rhombohedral yttrium niobium carbide YNbC2 [R-3m]
functional: r2SCAN
remark: doubtful: it includes the strain energy of another functional's geometry
enthalpy of formation: -0.6 eV per atom

cubic perovskite VSrO3, +1% (111) biaxial strain
functional: SevenNet-0 (machine-learned potential)
V/N: 12 Å^3/atom
expt.: unstrained VSrO3 (Pm-3m): volume 11.33 Å³/atom (diffraction)

orthorhombic palladium niobium selenide Pd3Nb2Se8 [Pbam]
functional: SevenNet-0 (machine-learned potential)
V/N: 25 Å^3/atom

MoSTe, sheet
functional: PBE
remark: doubtful
CBM depth below vacuum: 3.4 eV

orthorhombic tungsten molybdenum oxide W2MoO9 [Cmmm], at a pressure of 7.5 GPa
functional: PBE
remark: doubtful
m_e*: 0.24 m₀

monoclinic CdSe2O5 [C2/c]
functional: PBEsol
m_e*: 0.81 m₀

wurtzite AlSb
functional: r2SCAN
remark: without LO-TO splitting
ω_max(Γ): 325 cm-1
expt.: AlSb (F-43m): highest zone-centre phonon 319 cm⁻¹ (infrared reststrahlen reflectivity)

YGaAl2N4 [C2/m], +0.5% uniaxial strain along [100]
functional: LDA
m_e*: 0.43 m₀

tetragonal ordered Sc0.5In0.25Al0.25N [P4/mmm]
functional: PBEsol
remark: doubtful
average electronic part of the relative permittivity: 10.43
orientationally averaged refractive index in the long-wavelength limit: 3.230

orthorhombic IrPd5GeSi2 [Amm2]
functional: PBE
enthalpy of formation: -0.5 eV per atom

beta-CuBr
functional: r²SCAN0
calculated lowest direct bandgap: 3.120 eV
expt.: CuBr (zinc blende, F-43m): band gap 3.05 eV (298 K)

Hf2NbTiO8 [P-42m], -1.5% biaxial strain in the (001) plane
functional: LDA
remark: doubtful
near-Fermi-level density of states (DOS, window half-width ≈ 0.4 eV): 0.380 states/eV per atom

tetragonal ordered CaZr0.5Ti0.5O3 [P4mm]
functional: PBE
remark: without LO-TO splitting
ω_max(Γ): 794 cm-1

GaAl [R-3m], +3% biaxial strain in the (10-10) plane
functional: PBEsol
V/N: 17 Å^3/atom

monoclinic ruthenium cobalt silicide RuCo4Si10 [C2/m], at a pressure of 8 GPa
functional: r2SCAN
near-Fermi-level density of states (DOS, window half-width ≈ 0.4 eV): 0.258 states/eV per atom

orthorhombic ordered W0.75Mo0.25Se2 [Imm2], -1.6% (010) biaxial strain
functional: GFN1-xTB (tight binding)
calculated lowest direct bandgap: 1.347 eV